DFT results

Calculations on CdMg2Ti (space group P4/mmm) with DFT (LDA) (remark: not the ground state; doubtful) yield an E_f of 0.03 eV per atom.

With DFT (r2SCAN), we obtain for Pt6TaV (space group Cmmm) (+0.8% biaxial strain parallel to (001)) a length of lattice vector a of 5.566 Å, a cell length b of 8.038 Å, a cell length c of 5.493 Å, a mass per unit volume of 18.95 g/cc, an average nearest-neighbor distance ⟨d_NN⟩ of 2.736 Å and a d_min(Pt–first shell) of 2.725 Å.

Calculations on manganese aluminum (space group P4/mmm) with rVV10 yield an atomic volume of 12.8 Å^3/atom.

Calculations on AlN3Sc2 (space group P2/m) with hybrid DFT (HSE06) yield a calculated lowest direct band-gap energy E_dir of 1.435 eV.

With PET-OMAD-S (machine-learned potential), we obtain for lead titanium oxide (space group P2_1/m) an atomic volume of 15.4 Å^3/atom. Measurements on PbTiO3 (P4mm) find a volume of 12.63 Å³/atom (diffraction).

Calculations on CoIr7 (space group Fm-3m) with DFT (LDA) yield a density of states within about 0.2 eV of the Fermi energy of 1.231 states/eV per atom and a maximum spin magnetic moment on a single atom of 0.001 μB.

Calculations on AlGa6La (space group P4/mmm) with PET-MAD-S 1.6 (machine-learned potential) yield a compression modulus of 73 GPa.

With HISS, we obtain for AlFe4GaZr4 (space group C2/m) a calculated bandgap energy of 0.00 eV.

Calculations on C4HfNbV2 (space group P2/m) with PET-OMat-S (machine-learned potential) yield a compression modulus of 256 GPa.

Calculations on BaMg3Se4 (space group P63/mmc) with TASK yield a calculated lowest direct band-gap energy E_dir of 3.313 eV.

With hybrid DFT (HSE06), we obtain for K2LiNaSSe (space group Pmm2) (+1% biaxial strain parallel to (100)) a calculated lowest direct band-gap energy E_dir of 3.464 eV.

Calculations on ordered Hf0.75Zr0.25C (space group Pm-3m) with HSE03 yield a calculated bandgap energy of 0.00 eV.

With DFT-PBEsol, we obtain for ordered Na0.8Li0.2I (space group R-3m) a lowest ω_opt(Γ) (< 0 if imaginary) of 29.85 cm⁻¹, an ε_∞ (isotropic average) of 3.620, a directionally averaged long-wavelength refractive index of 1.903 and a birefringence (n_e − n_o) of -0.005.

Calculations on Cs2CdSnI6 (space group Fm-3m) with r²SCANh yield a calculated lowest direct band-gap energy E_dir of 2.103 eV.

With DFT (r2SCAN), we obtain for HfIr2Y (space group P4/mmm) a density of states within about 0.2 eV of the Fermi energy of 0.556 states/eV per atom, an avg. Fermi velocity v_F of 4.044 10⁵ m/s, a direction-averaged ω_p of 4.560 eV, an in-plane Drude plasma frequency of 3.693 eV, a free-carrier plasma energy in the c direction of 5.925 eV and a (ρλ)_avg over directions of 13.66 10⁻¹⁶ Ω m².

With DFT (r2SCAN), we obtain for Co2Ge4MnRuSc2 (space group C222) (remark: not the ground state) a magnetic moment of 0.39 μB per atom.

Calculations on BrClCs2F2 (space group I4mm) with DFT (LDA) yield an atomic volume of 25.8 Å^3/atom.

Calculations on BaSr2Al4O9 (space group R-3m) with DFT-PBEsol yield an E_f of -2.94 eV per atom.

Calculations on Sc3Ir2Tl (space group P4/mmm) with vdW-DF yield a density of states within about 0.4 eV of the Fermi energy of 0.525 states/eV per atom.

Calculations on AgKPdSr (space group Amm2) with OFR2 yield a density of states within about 0.2 eV of the Fermi energy of 0.316 states/eV per atom and an avg. Fermi velocity v_F of 3.781 10⁵ m/s.

With DFT (r2SCAN), we obtain for BBrMg2N2 (space group C2/c) (under 4 GPa) a calculated lowest direct band-gap energy E_dir of 4.595 eV.

Calculations on Cr3MnW2 (space group Amm2) with hybrid DFT (HSE06) yield a calculated bandgap energy of 0.00 eV.

Calculations on HfZr3Pd2 (space group P4mm) with DFT (r2SCAN) yield a mass per unit volume of 9.278 g/cc, an average nearest-neighbor distance ⟨d_NN⟩ of 2.888 Å, a length of lattice vector a of 3.317 Å, a cell length c of 10.82 Å and a ⟨d_NN⟩ (Pd site, 12-fold coordination) of 3.036 Å.

With HSE03+SOC, we obtain for Al2Ga2N3Sb (space group Cm) a density of states within about 0.2 eV of the Fermi energy of 0.170 states/eV per atom.

Calculations on GaBAs2 (space group R3m) (+0.5% biaxial strain in the (10-10) plane) with DFT-PBEsol yield a calculated bandgap energy of 0.17 eV.

With SevenNet-l3i5 (machine-learned potential), we obtain for RbCa2BO3Br2 (space group R32) a compression modulus of 10 GPa.

With GFN1-xTB (tight binding), we obtain for cubic boron arsenide (under uniaxial strain of +0.8% in the [110] direction) an atomic volume of 13.1 Å^3/atom. When unstrained BAs (F-43m) is measured, the volume is 13.63 Å³/atom (diffraction).

Calculations on Cd4MgSeTe4 (space group R3m) with PET-OMAD-S+D3(BJ) (machine-learned potential) yield an elastic stiffness coefficient c44 of 9.56 GPa, a Poisson's ratio (Hill) of 0.381, a longitudinal sound velocity v_l (polycrystalline) of 3.292 km/s, an aggregate shear-wave velocity V_S of 1.444 km/s and a θ_D from elastic constants of 153.6 K.

Calculations on BaS4Tl2 (space group Cccm) with hybrid DFT (HSE06) (remark: doubtful) yield a m_e* of 0.31 mₑ.

Calculations on PdSO4 (space group C2/c) with DD-RSH-CAM yield a calculated bandgap energy of 5.29 eV.

Calculations on Zr3SSeTe4 (space group P3m1) (+2% biaxial strain in the (0001) plane) with r²SCAN+rVV10 (remark: without LO-TO splitting) yield a highest-frequency Γ mode without LO–TO splitting of 271 cm⁻¹.

Calculations on Br6Li2RbSb (space group R-3) (+1.6% biaxial strain parallel to (0001)) with hybrid DFT (HSE06) yield a lowest ω_opt(Γ) (< 0 if imaginary) of 34.72 cm⁻¹.